DFT results

Q: What does HSE03 give for Al₂NP (P4̄m2, tetragonal)?
A: The computed VBM–CBM gap is 0.00 eV.

Task: estimate the HSE06 result for alpha-caesium chloride (under an applied pressure of 6 GPa).
Answer: computed VBM–CBM gap 6.21 eV
In experiments on CsCl (Pm-3m) at ambient pressure, the band gap is 8.1 eV.

Q: What does PBEsol give for CaGe (Cmcm)?
A: The electron-phonon coupling parameter is 0.290 and the electronic MFP λ_e (T = 300 K) is 8.376 nm.

Q: What does LDA give for beta-plumbic oxide?
A: The V/N is 14.2 Å^3/atom.
In experiments on it, the volume is 13.88 Å³/atom (diffraction).